Computed values

When orthorhombic Ga3LaBaO7 (Cmm2, No. 35) is calculated with an estimate of Ce³⁺'s light (r2SCAN+U ΔSCF and a learned potential's force constants), the estimated Stokes shift of Ce³⁺ is 0.26 eV and the estimated width of each of Ce³⁺'s two emission bands at 300 K is 210 meV.
We ran r²SCAN on the (211) tetragonal TaZr5Si4 surface (P4/m, No. 83) and found that its surface energy is 2.10 J/m2.
When the (031) orthorhombic ZnNaGe surface (Imm2, No. 44) is calculated with r²SCAN, the surface energy is 0.51 J/m2.
We ran DD-r2SCANH with spin-orbit coupling on chalcopyrite AlCuS2 (I-42d, No. 122) and found that its calculated band gap is 3.47 eV. Experiment gives it a band gap of 3.46 eV.
When scheelite LuLiF4 is calculated with r²SCAN, the energy of formation is -4.01 eV/atom.
We ran r2SCAN+rVV10 on tetragonal Ga8In7CuSb16 (I-42m, No. 121) and found that its bulk modulus is 51 GPa.
When rhombohedral TiUNa2O6 (R3, No. 146) is calculated with r²SCAN, the net moment is 0.00 μB/atom.
We ran r²SCAN on hexagonal Ni6TbSi4 (P-6m2, No. 187) and found that its density is 7.56 g/cm³, its energy above competing phases is 4 meV/atom and its states at Fermi level is 0.51 per eV per atom.